Calculated properties

compound	space group	functional	remark	result	experiment
LiCa2CuSb4	P-4m2	r²SCAN+rVV10	-	frequency of the lowest Γ-point optical mode -97 cm-1; highest Γ-point phonon frequency without LO–TO splitting 398 cm-1	-
sodium bromate	P213	r2SCAN	-	cell volume per atom 14.8 Å³ per atom	volume = 15.09 Å³/atom (diffraction)
Sr7H12Br2	P-6	r2SCAN	-	ΔH<sub>f</sub> -0.94 eV/atom	-
rhombohedral GaAlO<sub>3</sub>	R-3, rhombohedral	a calculation of effective masses (r²SCAN on HSE06's structure, without spin-orbit coupling)	-	mean hole effective mass m<sub>h</sub>* 2.23 m0; electron density-of-states effective mass 0.35 m0; electron effective mass in the lightest direction 0.35 m0; heaviest principal electron mass 0.36 m0; energy separation to the next conduction band at the CBM 2.89 eV; valence-band DOS effective mass 7.08 m0	-
tetragonal CaLa<sub>2</sub>Bi<sub>2</sub>Te<sub>3</sub>	I4/mmm, tetragonal	r2SCAN	-	ρ 6.99 g/cm3; energy relative to competing phases 41 meV per atom; energy of cohesion 4.17 eV/atom; total density of states (TDOS) at E<sub>F</sub> 0.07 per eV per atom	-
tetragonal Hg<sub>2</sub>GeS<sub>4</sub>	I-4, tetragonal	r2SCAN	-	ΔH<sub>f</sub> -0.30 eV/atom	-
tetragonal CsLiBrCl	P4/nmm, tetragonal	PBEsol	-	PBEsol thermal expansion mode cancellation ratio −α<sub>neg</sub>/α<sub>pos</sub> at 300 K 2 %; adiabatic compression heating coefficient at 300 K calculated with PBEsol 32.2 K/GPa	-
Cs2HfBrCl5	Cm	r2SCAN	-	cell volume per atom 32.2 Å³ per atom	-
hexagonal Be<sub>2</sub>HfN<sub>2</sub>	P6<sub>3</sub>/mmc, hexagonal	r2SCAN	-	cell volume per atom 8.4 Å³ per atom	-
rhombohedral Sc<sub>2</sub>Cd<sub>6</sub>SnC	R3m, rhombohedral	r2SCAN	-	solar absorptance of a flat surface 21 %; −ε′/ε″ (532 nm) 1.07; reflectivity at 532 nm 78 %; daylight transmittance at a film thickness of 10 nm 19 %; reflectance difference between polarizations at 532 nm 12 points	-
CaMgIn4	P4/mmm	r2SCAN	-	ρ 5.85 g/cm3; energy relative to competing phases 30 meV per atom; energy of cohesion 2.55 eV/atom; total density of states (TDOS) at E<sub>F</sub> 0.37 per eV per atom	-
RbAuZn2	R-3m	r2SCAN	-	net magnetic moment μ 0.00 Bohr magnetons per atom	-
monoclinic HgSb<sub>2</sub>S<sub>4</sub>	C2/m, monoclinic	r2SCAN	-	ρ 5.14 g/cm3; energy relative to competing phases 21 meV per atom; energy of cohesion 2.75 eV/atom	-
monoclinic KTaW<sub>2</sub>O<sub>9</sub>	Cm, monoclinic	r2SCAN	-	ΔH<sub>f</sub> -2.57 eV/atom	-
orthorhombic IrGa<sub>2</sub>	Cmcm, orthorhombic	PBEsol	-	mean linear thermal expansion coefficient at 300 K (full QHA, PBEsol) 10.8 ppm/°C; PBEsol thermal expansion mode cancellation ratio −α<sub>neg</sub>/α<sub>pos</sub> at 300 K 0.0 %; squared average CLTE at 300 K multiplied by the bulk modulus at 0 K (DFT-PBEsol) 18.2 J/(m³ K²)	-
monoclinic LuTiO<sub>3</sub>Cl	C2/m, monoclinic	r2SCAN	without LO-TO splitting	highest-frequency Γ mode without LO–TO splitting 765 cm-1	-